Computed values

When AuAsF$_6$ [Fm-3m] is calculated with HSE06, the calculated band gap is 2.18 eV. We ran SevenNet-0 (machine-learned potential) on ZrTiGe2O8 [I-4] (+2.4% biaxial strain in the (001) plane, other dimensions held) and found that its energy relative to the unstrained cell is 19.84 meV/atom and its mean in-plane stress, positive in tension is 12.11 GPa. When Mo3Ag4Cu [P2/m] is calculated with rSCAN, the density of states within about 0.2 eV of the Fermi level is 0.760 states/eV per atom. When MnFe3Co2Ni2 [Amm2] (at 10 GPa) is calculated with PBEsol+DMFT, the largest lasting moment of a d shell in the paramagnet is 1.518 μB, the largest instantaneous moment of a d shell is 2.408 μB and the mass enhancement of the quasiparticles is 2.795. We ran PBEsol on Al$_2$In$_3$As$_2$Sb$_3$ [Cm] (-2% (001) biaxial strain) and found that its energy relative to the unstrained cell is 6.577 meV/atom and its mean in-plane stress, positive in tension is -1.800 GPa. We ran vdW-DF-cx on N [P-1] (at 3 GPa) and found that its calculated smallest direct gap is 6.501 eV. When N2 (Pa-3) is measured, the optical gap is 8.5 eV (film, 6 K, VUV absorption). We ran SOGGA on FeMgCl$_6$ [R-3] (ferromagnetic (0001) planes stacked antiferromagnetically) and found that its largest spin moment on one atom is 1.653 μB. When Sn$_2$CdMgSb$_4$ [I-4] (cell parameters taken from MgZnSn$_2$Sb$_4$) is calculated with HSE06, the calculated band gap is 0.82 eV. When Ag$_6$CuCo$_5$ [Cmmm] is calculated with BLYP, the density of states within about 0.4 eV of the Fermi level is 1.081 states/eV per atom, the spin polarisation near the Fermi level is -74.60 % and the largest spin moment on one atom is 1.765 μB. When Nb3VSi2Sn2 [P-6m2] is calculated with PBEsol, the volume is 18.1 Å³ per atom. When Mn2B [I4/mcm] is calculated with PBEsol+DMFT, the largest lasting moment of a d shell in the paramagnet is 0.360 μB, the largest instantaneous moment of a d shell is 1.979 μB and the mass enhancement of the quasiparticles is 1.471. When C$_2$H$_6$Hg$_2$O$_6$S$_2$ [C2/c] (at 6 gigapascals) is calculated with HSEsol+SOC, the calculated smallest direct gap is 4.081 eV and the hole mass (harmonic mean over directions) is 1.602 m_e.